We ran GW (G0W0@PBE) on SrBaTi2O6 [P4/mmm] and found that its theoretical band gap Eg is 2.89 eV. Experimentally, Ba0.5Sr0.5TiO3 (alloy, Pm-3m) has an optical gap of 3.05 eV (film, spin-coated at 5500 rpm on Si, annealed at 850 C, Tauc plot from reflectance). We ran GGA-PBEsol on C15 Zn₂Zr [Fd-3m, cubic] (-2% [001] uniaxial strain) (remark: doubtful) and found that its mean strain normal to the load axis is 0.598 %. When Co₂NiSi₆ [Cmmm, orthorhombic] is calculated with GGA-PBEsol, the density ρ is 5.056 g/cc, the mean nearest-neighbour distance is 2.298 angstrom, the a is 5.327 angstrom, the cell parameter along the b axis is 16.00 angstrom and the unit cell dimension c is 5.318 angstrom. When AlGaIn₂P₄ [Cm, monoclinic] (-2% isotropic strain within the (001) plane) is calculated with r²SCAN, the wavenumber of the lowest-lying optical phonon at the Brillouin zone centre (negative if imaginary) is 56.24 cm-1, the orientationally averaged electronic relative permittivity εr,∞ is 8.890 and the isotropically averaged refractive index n(λ → ∞) is 2.982. When Sc2ZnO4 [R3m] is calculated with GGA-PBE, the a is 3.400 angstrom, the unit cell dimension c is 26.46 angstrom, the density ρ is 4.125 g/cc and the mean nearest-neighbour distance is 2.036 angstrom. We ran GGA-PBEsol on AuGaLi₂ [F-43m, cubic] and found that its volume per atom is 14.5 Å3/atom. In experiments on AuGaLi2 (F-43m), the volume is 14.81 Å³/atom (diffraction). We ran r²SCAN on Ga4PSb3 [P-43m] and found that its K0 is 60 GPa. We ran r²SCAN on hexagonal FeTe [P6₃/mmc, hexagonal] and found that its electronic DOS in a window of about ±0.2 eV centered on the Fermi energy is 0.824 states/eV per atom, its ⟨vF⟩ is 3.402 10⁵ m/s, its spin polarisation near the Fermi level is -36.94 % and its maximum local spin moment is 2.217 Bohr magnetons. When FeTe (P4/nmm) is measured, the ordered moment is 2 μB (for Fe, approximate, slightly off-stoichiometric). When C₂N₃V₃Zr₂ [I4mm, tetragonal] is calculated with GGA-PBE, the electronic DOS in a window of about ±0.2 eV centered on the Fermi energy is 0.694 states/eV per atom. We ran GGA-PBE on CoHfSn [P-62c, hexagonal] and found that its maximum local spin moment is 0.000 Bohr magnetons. When γ′-AlNi₃ [Pm-3m, cubic] (in the MnNi₃ lattice) is calculated with GGA-PBE, the electronic DOS in a window of about ±0.2 eV centered on the Fermi energy is 0.961 states/eV per atom, the spin polarisation near the Fermi level is -33.97 % and the maximum local spin moment is 0.217 Bohr magnetons. Experimentally, unstrained AlNi3 (cubic Cu3Au type (L1_2), Pm-3m) has an ordered moment of 0.075 μB (for Ni, magnetisation). When A15 GeTa₃ is calculated with PET-OMat-S (machine-learned potential), the Voigt–Reuss–Hill shear modulus is 66.89 GPa, the E_VRH is 178.6 GPa, the C11 is 274.2 GPa, the C12 is 133.5 GPa, the C44 is 64.66 GPa and the Poisson's ratio from the Hill-averaged bulk and shear moduli is 0.335. We ran HSE06@PBE on KSrHfBiO6 [F-43m] (+2.25% biaxial strain in the (001) plane) and found that its theoretical minimum direct energy gap is 2.966 eV. We ran SevenNet-0 (machine-learned potential) on NbSi₄Ta [Pmma, orthorhombic] and found that its volume per atom is 15.1 Å3/atom. We ran WC on Hf₃O₈W [Cmmm, orthorhombic] (remark: doubtful: the average over energy may be far from the value at the Fermi level itself, and can even change the other way) and found that its electronic DOS in a window of about ±0.4 eV centered on the Fermi energy is 0.505 states/eV per atom. We ran DFT-LDA on F₃O₄PSn₃ [R3, rhombohedral] (-1% isotropic strain within the (0001) plane) (remark: doubtful) and found that its effective mass of electrons is 1.21 mₑ. When h-BN (starting from the P63/mmc structure) is calculated with DFT-LDA (remark: doubtful: it includes the strain energy of another functional's geometry), the E_f is -1.71 eV/atom. When it is measured, the formation enthalpy is -252.3 kJ/mol (hexagonal (α, graphite-like)). We ran GGA-PBEsol on CoAl3 [Pm-3m] (-2.4% uniaxial strain along [111]) and found that its electronic DOS in a window of about ±0.2 eV centered on the Fermi energy is 0.372 states/eV per atom, its elastic strain energy is 4.801 meV/atom and its tension-positive uniaxial stress is -4.978 GPa. We ran GGA-PBE on C₂Si₃ [Cm, monoclinic] (-1.6% [010] uniaxial strain) and found that its electronic DOS in a window of about ±0.2 eV centered on the Fermi energy is 0.149 states/eV per atom, its elastic strain energy is 2.814 meV/atom and its tension-positive uniaxial stress is -4.330 GPa. When a nanosheet of GaInSe₂ is calculated with GGA-PBE (remark: doubtful), the ionization potential (IP) is 5.84 eV. We ran rev-vdW-DF2 on GaGe₂ScTe₅ [P3m1, trigonal] and found that its volume per atom is 28.0 Å3/atom. We ran DFT-LDA on SnTe₈WZr₂ [Pm, monoclinic] (P = 4 GPa) and found that its theoretical band gap Eg is 0.00 eV. We ran r²SCAN on W2Mn3Si [P63/mmc] (spins ferromagnetic) (remark: doubtful: it includes the strain energy of another functional's geometry) and found that its E_f is -0.13 eV/atom. We ran r2SCAN+D3(BJ) on CdHgSSe [P3m1, trigonal] (remark: doubtful: it includes the strain energy of another functional's geometry) and found that its E_f is -0.49 eV/atom.